With r²SCAN+U, we obtain for the (20-1) surface of brannerite-type MgV2O6 (on: anion) a H adsorption energy at an anion site of -0.80 eV.
Calculations on cubic KBa7Sc4Nb4O24 (space group P-43m) with r2SCAN yield an atomic volume of 13.9 A^3/atom.
Calculations on rhombohedral BaMn(BO3)2 (space group R-3) with r²SCAN+rVV10 yield a computed energy gap of 2.45 eV.
Calculations on tetragonal RuSb2O6 (space group P42/mnm) with r2SCAN yield an atomic volume of 11.7 A^3/atom.
Calculations on hexagonal Hf3Al3C5 (space group P63/mmc) with r2SCAN yield an atomic volume of 11.9 A^3/atom.
With r²SCANh, we obtain for Be49C17N10 (space group F-43m) a magnetic moment of 0.00 Bohr magnetons per atom.
Calculations on the (111) surface of orthorhombic ThRu2Ga2 (space group Fddd) (slab: large) with RPBE yield an adsorption energy of atomic hydrogen at the GGA-RPBE level of -0.34 eV, an adsorption energy of atomic nitrogen at the GGA-RPBE level of -0.02 eV and a difference in energy of adsorption (H minus N) at the GGA-RPBE level of -0.32 eV.
With r2SCAN, we obtain for the (001) surface of monoclinic Ge12Sb (space group C2/m) (remark: on (001), O next to Ge, H to Sb) an activation barrier Ea for dissociative adsorption of H2O(g) calculated with the r2SCAN functional of 0.02 eV, a r2SCAN E_act for H2O_ads dissociation of 0.70 eV, a r2SCAN transition-state energy for H2O dissociation of 0.02 eV and an adsorption energy ΔE_ads of H2O dissociated into neighboring fragments, calculated with r2SCAN of -0.58 eV.
With r2SCAN, we obtain for orthorhombic LaHfTi2Ta3N10 (space group Amm2) a formation energy of -1.45 eV/atom.
Calculations on the (101) surface of monoclinic PrCoSn2 (space group P21/m) with r2SCAN (remark: on (101), N next to Pr, H to Pr and Sn) yield an activation barrier Ea for dissociative adsorption of NH3(g) calculated with the r2SCAN functional of 0.23 eV, a r2SCAN E_act for NH3_ads dissociation of 1.12 eV and a r2SCAN transition-state energy for NH3 dissociation of 0.23 eV.
Calculations on monoclinic Pt5Si4 (space group P21/m) (temperature: 300) with Boltzmann equation in r²SCAN yield an average frequency-normalised phonon linewidth at 300 K (Boltzmann transport, r2SCAN) of 2.31 % and a wave-like tunneling fraction of the lattice thermal conductivity at 300 K from the Boltzmann transport equation with r2SCAN of 7.34 %.
With r2SCAN, we obtain for ThPt3 (space group P63/mmc) a formation energy of -1.14 eV/atom.
With r2SCAN, we obtain for Sc7Ge4 (space group C2/m) a shear modulus μ of 54 GPa and a modulus of elasticity in tension of 135 GPa.
Calculations on GaTiF7 (space group Imma) with r2SCAN yield a formation energy of -3.27 eV/atom.
With the study of a defect (r²SCAN, against HSE06's band edges), we obtain for P on the S site (P_S) in triclinic Li5Ba6Cu5MgGe4Si2S24 (space group P1) a defect formation energy for a midgap Fermi level, minimized over the allowed atomic chemical potentials of 0.99 eV and an acceptor-related emission peak energy of 1.69 eV.
Calculations on monoclinic AlNbCl8 (space group C2/c) with r²SCAN+rVV10 yield an atomic volume of 24.2 A^3/atom.
Calculations on hexagonal MgBe3TeSe3 (space group P63mc) with r²SCAN+rVV10 yield an atomic volume of 20.6 A^3/atom.
Calculations on the (11-20) surface of hexagonal Rb2Na (space group P63/mmc) with r²SCAN+rVV10 (remark: perhaps lowered by a distortion) yield a γ_surf of 0.10 J/m^2.
Calculations on triclinic Mg7Ni4V4O17 (space group P1) with HSE06 yield a computed energy gap of 2.84 eV.
With HSE06, we obtain for orthorhombic SiAs2 (space group Pnma) a computed energy gap of 1.87 eV.
Calculations on trigonal Ta6In3C4 (space group P-3m1) with r2SCAN yield a magnetic moment of 0.00 Bohr magnetons per atom.
Calculations on orthorhombic Pt2TlIn (space group Pmmn) with r2SCAN yield a shear modulus μ of 31 GPa and a modulus of elasticity in tension of 85 GPa.
With r²SCAN+rVV10, we obtain for rhombohedral In2Se3 (space group R3m) a ρ_calc of 5.68 g/cm³, an energy above the convex hull of competing phases of -27 meV/atom and a cohesive energy Ec of 3.36 eV/atom. Experimentally, In2Se3 (phase not stated) has a density of 5.67 g/cm³ (300 K) and a cohesive energy of 3.05 eV per atom (heats of formation).
With r2SCAN, we obtain for the (11-1) surface of monoclinic Ag3VO4 an ionization potential of 5.75 eV.
Calculations on triclinic Pb12HgZr11O36 (space group P1) with HSE06 yield an atomic volume of 14.6 A^3/atom.
Calculations on Zr5Ge4 (space group P41212) with r2SCAN yield a ρ_calc of 7.13 g/cm³, an energy above the convex hull of competing phases of -36 meV/atom, a cohesive energy Ec of 5.81 eV/atom and a Fermi-level density of states of 0.57 per eV per atom.
With r2SCAN, we obtain for Ti2CN (space group R-3m) an atomic volume of 9.8 A^3/atom.
With r2SCAN, we obtain for orthorhombic FeCo2NiPt2 (space group Cmmm) a magnetic moment of 1.42 Bohr magnetons per atom.
With the study of a defect (r²SCAN+rVV10, along one configuration coordinate), we obtain for Sb on the Te site (Sb_Te) in orthorhombic Cs2Cd3Te4 (space group Ibam) a room-temperature linewidth of the acceptor emission band of 0.35 eV and a HR factor of the defect of 37.7.
Calculations on KTiTe2 (space group R-3m) with r²SCAN+rVV10 yield an average surface energy γ_avg of the Wulff particle of 0.29 J/m^2, a proportion of the equilibrium particle surface occupied by the dominant facet type of 100 %, a Wulff shape flatness of 1, an elongation of the Wulff shape of 1.2 and a formation energy of a 5-nanometer particle of -0.953 eV/atom.
Calculations on monoclinic MgWO4 (space group C2/m) with HSE06 yield a computed energy gap of 5.90 eV. Experimentally, MgWO4 (P2/c) has a band gap of 4.95 eV (77 K, excitation threshold of thermally stimulated luminescence).
With r2SCAN, we obtain for Pt3Sb (space group I4/mmm) an atomic volume of 16.8 A^3/atom.